{"compound": "rhombohedral dibismuth triselenide", "space_group": "R-3m", "lab value": "band gap 0.27 eV (tetradymite, 298 K)", "method": "sX-LDA", "calculated energy band gap [eV]": 0.63}
{"compound": "cubic Cs3 Na1 Te1", "space_group": "Pm-3m", "method": "PET-MAD-S 1.6 (machine-learned potential)", "isotropic shear modulus μ (Hill approximation) [GPa]": 7.88, "Hill-averaged Young's modulus [GPa]": 17.73, "elastic stiffness constant C11 [GPa]": 17.77, "elastic stiffness constant C12 [GPa]": 2.94, "elastic stiffness constant C44 [GPa]": 8.21, "Poisson's ratio from the Hill-averaged bulk and shear moduli": 0.125}
{"compound": "rhombohedral strontium orthovanadate (Sr3V2O8)", "space_group": "R-3m", "system": "-2.4% biaxial strain in the (0001) plane", "method": "DFT (r2SCAN)", "lowest ω_opt(Γ) (< 0 if imaginary) [cm-1]": -40.03, "mean high-frequency relative permittivity": 3.663, "directionally averaged long-wavelength refractive index": 1.914, "n_e − n_o": 0.010}
{"compound": "orthorhombic Eu1 Ge2 Ir2", "space_group": "Fmmm", "method": "hybrid DFT (HSE06)", "DOS near E_F (about ±0.4 eV) [states/eV per atom]": 0.253, "spin polarization near E_F [%]": 16.32, "maximum spin magnetic moment on a single atom [μB]": 6.942}
{"compound": "monoclinic diindium trisulfide (In2S3)", "space_group": "C2/m", "method": "DFT (PBEsol)", "lowest ω_opt(Γ) (< 0 if imaginary) [cm-1]": 45.90, "average lattice thermal conductivity at room temperature [W m-1 K-1]": 1.245, "orientation-averaged phonon thermal conductivity at room temperature for isotopically pure material [W m-1 K-1]": 1.246}
{"compound": "tetragonal Al1 Ir2 Mn1", "space_group": "P4/mmm", "method": "PBEsol+SOC", "net magnetization [μB per atom]": 1.04}
{"compound": "trigonal As1 O6 Sn1 V1", "space_group": "P312", "method": "r²SCAN+rVV10", "remark": "not the ground state", "net magnetization [μB per atom]": 0.22}
{"compound": "rhombohedral Ba6 Mg1 O8 Zn1", "space_group": "R32", "method": "DFT (PBEsol)", "volume per atom [Å3/atom]": 18.2}
{"compound": "Zr2Bi", "space_group": "I4/mmm", "system": "on the lattice of Ti2Bi", "method": "DFT (PBEsol)", "remark": "without LO-TO splitting", "highest Γ-point phonon frequency [cm-1]": 270}
{"compound": "tetragonal Au2 Si1 Te4 Zn1", "space_group": "I-4", "system": "on the lattice of Ag2ZnSiTe4", "method": "DFT (r2SCAN)", "remark": "doubtful: the gap is so narrow that the bands may be crossed or inverted", "calculated energy band gap [eV]": 0.04}
{"compound": "tetragonal Au1 In3 Sb4", "space_group": "I-42m", "method": "PET-OMAD-S (machine-learned potential)", "remark": "without LO-TO splitting", "highest Γ-point phonon frequency [cm-1]": 170}
{"compound": "TiRhAs", "space_group": "F-43m", "lab value": "TiRhAs (Pnma): volume 14.88 Å³/atom (diffraction)", "method": "MS2", "volume per atom [Å3/atom]": 16.7}
{"compound": "trigonal Al1 In2 N3", "space_group": "P3m1", "system": "-1% uniaxial strain along [0001]", "method": "DFT (r2SCAN)", "volume per atom [Å3/atom]": 13.8}
{"compound": "trigonal Ag1 Au1 Cl6", "space_group": "P312", "method": "DFT-LDA", "remark": "without LO-TO splitting", "highest Γ-point phonon frequency [cm-1]": 291}
{"compound": "orthorhombic Ca2 Pb1 Sb2", "space_group": "Immm", "method": "MACE-MPA-0 (machine-learned potential)", "isotropic shear modulus μ (Hill approximation) [GPa]": 16.41, "Hill-averaged Young's modulus [GPa]": 42.73, "Poisson's ratio from the Hill-averaged bulk and shear moduli": 0.302, "polycrystalline longitudinal sound velocity [km s⁻¹]": 3.172, "transverse acoustic velocity v_T in polycrystalline form [km s⁻¹]": 1.689, "Θ_D (elastic) [K]": 179.5}
{"compound": "rhombohedral Ag1 Lu1 S1 Se1", "space_group": "R-3m", "method": "MACE-MPA-0 (machine-learned potential)", "lowest ω_opt(Γ) (< 0 if imaginary) [cm-1]": 42.19}
{"compound": "tetragonal Al1 As5 Ga2 In2", "space_group": "I-4m2", "method": "hybrid DFT (HSE06)", "cell parameter a [Å]": 4.130, "unit-cell edge length c [Å]": 29.36, "density ρ [g/cm3]": 5.111, "⟨d_NN⟩ [Å]": 2.507, "shortest center-to-vertex distance in the Ga coordination polyhedron [Å]": 2.481, "distance from gallium to the furthest atom in its first coordination sphere [Å]": 2.488}
{"compound": "K2NiF4-type calcium orthosilicate", "system": "+2% biaxial strain in the (100) plane", "method": "DFT (PBEsol)", "remark": "without LO-TO splitting", "highest Γ-point phonon frequency [cm-1]": 781}
{"compound": "trigonal S3 Se2 Te1 Ti3", "space_group": "P3m1", "method": "r²SCAN+D3(BJ)", "DOS near E_F (about ±0.2 eV) [states/eV per atom]": 0.468}
{"compound": "triclinic Al6 As1 N2 P2 Sb1", "space_group": "P1", "method": "DFT (r2SCAN)", "DOS near E_F (about ±0.4 eV) [states/eV per atom]": 0.048, "highest zone-center phonon frequency of the computed cell [cm-1]": 672.8, "excess enthalpy over a mechanical mixture of Cm Al3NPSb and Cm Al3NPAs [meV atom⁻¹]": 10.60}
{"compound": "WTlOI4", "space_group": "C2/m", "method": "DFT (r2SCAN)", "remark": "doubtful: it includes the strain energy of another functional's geometry", "formation energy [eV per atom]": -0.87}
{"compound": "rhombohedral Au2 Ba1 Ni1", "space_group": "R-3m", "method": "MACE-MPA-0 (machine-learned potential)", "formation energy [eV per atom]": -0.34}
{"compound": "tetragonal Be1 Mg1 P4 Si1 Sn1", "space_group": "I-4", "method": "DFT (PBEsol)", "harmonic mean of the directional hole effective masses [m0]": 0.300, "isotropic shear modulus μ (Hill approximation) [GPa]": 38.54, "Hill-averaged Young's modulus [GPa]": 98.90, "elastic stiffness constant C11 [GPa]": 106.1, "elastic stiffness constant C12 [GPa]": 58.07}
{"compound": "Pb4SnTe5", "space_group": "R-3m", "system": "-1% biaxial strain in the (0001) plane", "method": "GFN1-xTB (tight binding)", "volume per atom [Å3/atom]": 29.0}